Within GGA-PBE, ordered Si0.5Ge0.5 (Pmma, #51) ((100)-plane biaxial strain: -2.4%) is found to have a frequency of the lowest Γ-point optical mode (negative values denote imaginary frequencies) of 90.94 1/cm. Within MACE-MPA-0 (machine-learned potential), cadmium zinc manganese oxide (CdZnMn4O8) (F222, #22) ((001)-plane biaxial strain: +1.5%) (remark: doubtful) is found to have an elastic strain energy of 2.943 meV per atom and an average of the two in-plane principal stresses (tension taken as positive) of 2.567 GPa. Within GGA-PBE, V2CrCGe (Cmcm, #63) is found to have a maximum spin magnetic moment on a single atom of 1.210 μ_B. Within MS2, GeSi2C2 (R3m, #160) (remark: doubtful: it includes the strain energy of another functional's geometry) is found to have an E_f of 0.24 eV atom⁻¹. Within GGA-PBE, Cr3MnSe4 (P2/m) (+1.2% uniaxial strain along [100]) is found to have a DOS within ~0.2 eV of EF of 0.727 states/eV per atom, a spin polarization near EF of -16.25 % and a maximum spin magnetic moment on a single atom of 3.602 μ_B. Cu (copper) (Fm-3m, #225) was studied in LDA, where its volume per atom equals 11.0 Å³/atom. As measured, it has a volume of 11.81 Å³/atom (diffraction). Within r²SCAN, SrSe (Fm-3m) (on the lattice of CaSe) is found to have a mean nearest-neighbour distance of 2.971 Å and an average Sr-site bond length (6 nearest neighbors) of 2.971 Å. yttrium scandium indium nitride (YSc4InN6) (Amm2, #38) ((001)-plane biaxial strain: +1.2%) was studied in MACE-MPA-0 (machine-learned potential), where its elastic strain energy equals 2.375 meV per atom and its average of the two in-plane principal stresses (tension taken as positive) equals 2.184 GPa. Within r²SCAN, LiAsSe2 (P4/mmm, #123) is found to have a volume per atom of 19.6 Å³/atom. Experimentally, LiAsSe2 (Cc) has a volume of 21.74 Å³/atom (100 K, diffraction). Al3PAs2 (Imm2, #44) ([010] axis strained uniaxially by -1%) was studied in GGA-PBEsol (remark: doubtful), where its electron effective mass m* equals 0.31 mₑ. Sc3Ta3Cd2 intermetallic (P-4m2, #115) was studied in PET-OMat-S (machine-learned potential), where its volume per atom equals 20.2 Å³/atom. tetragonal lanthanum oxide fluoride was studied in BLYP, where its structural energy difference relative to the R-3m form equals -4.71 meV per atom. BN (boron nitride) (P-6m2, #187) ((0001) in-plane biaxial strain of +2%, no out-of-plane cell relaxation) was studied in GW (G0W0@PBEsol), where its computed VBM–CBM gap equals 5.78 eV. As measured, unstrained BN (P-6m2) has an optical gap of 6.04 eV (deep-UV cryogenic micro-photoluminescence of the exciton). Zn3Cs2N2S (P6/mmm, #191) was studied in LDA, where its electron effective mass m* equals 0.27 mₑ. cadmium mercury zinc sulfide (CdHgZn2S4) (P1, #1) (ordered, space group Cm, 46% unlike pairs) was studied in PET-OMat-S (machine-learned potential), where its volume per atom equals 23.3 Å³/atom. ordered CdSe0.5Te0.5 (P3m1, #156) was studied in r²SCAN, where its computed VBM–CBM gap equals 0.65 eV.